{"formula": "monoclinic ordered Mg0.5Zn0.5O", "sg": "Pm", "case": "under biaxial strain of +2% in the (010) plane, other dimensions fixed", "xc": "vdW-DF-cx", "electron band mass [mₑ]": 0.25}
{"formula": "D03 Fe3Si", "lab value": "ordered moment 2.3 μB (D03, for Fe, B site, approximate, neutron diffraction)", "xc": "WC", "electronic density of states near the Fermi level (within about 0.2 eV) [states/eV per atom]": 0.903, "mean Fermi speed [10⁵ m/s]": 1.912, "spin polarisation in the vicinity of the Fermi level [%]": 22.00, "largest local spin magnetic moment μ_spin [Bohr magnetons]": 2.418}
{"formula": "tetragonal Pb3SnRu2O9", "sg": "P4/mmm", "xc": "PBE", "remark": "doubtful: the average over energy may be far from the value at the Fermi level itself, and can even change the other way", "electronic density of states near the Fermi level (within about 0.4 eV) [states/eV per atom]": 0.355, "spin polarisation in the vicinity of the Fermi level [%]": -18.60}
{"formula": "rutile HfO2", "lab value": "HfO2 (P21/c): highest zone-centre phonon 773 cm⁻¹ (Raman scattering)", "xc": "PBE", "remark": "without LO-TO splitting", "maximum zone-center phonon frequency (no LO-TO splitting) [cm-1]": 768}